Computed values

Bi2SeTe2, ultrathin sheet, +1% uniaxial strain in its plane, at right angles to a shortest lattice vector by PBE => effective mass of electrons 0.10 mₑ
Pd3Nb2Te8 [Pbam, orthorhombic] by r2SCAN => computed band gap 0.27 eV
B82 Ni2In by PBE => volume per atom 14.2 A^3/atom; vs measured: volume = 13.56 Å³/atom (diffraction)
InHF2 [P4/mmm, tetragonal] by mBJ => orientationally averaged effective hole mass (harmonic average) 0.845 mₑ
rocksalt scandium nitride [Fm-3m, cubic], +2.4% biaxial strain in the (001) plane by LAK => volume per atom 12.1 A^3/atom; vs measured: unstrained ScN (Fm-3m): volume = 10.94 Å³/atom (diffraction)
H2SeO4 [P2_12_12_1, orthorhombic] by r2SCAN+rVV10 (remark: doubtful) => orientationally averaged effective hole mass (harmonic average) 4.440 mₑ
Ga3Al2N5 [R3m], +0.75% biaxial strain in the (0001) plane by r2SCAN => a-axis lattice constant 3.171 Å, c-axis length 38.45 Å, mass per unit volume 4.957 g cm⁻³, average distance from each atom to its closest neighbor 1.921 Å, smallest first-neighbour distance of gallium 1.944 Å, d_max from Ga to its first coordination shell 1.965 Å
Zr3HfO8 [P4/mmm], at 1.5 GPa by r2SCAN => a-axis lattice constant 3.586 Å, c-axis length 10.14 Å, mass per unit volume 7.384 g cm⁻³, average distance from each atom to its closest neighbor 2.195 Å, smallest first-neighbour distance of hafnium 2.190 Å, d_max from Hf to its first coordination shell 2.190 Å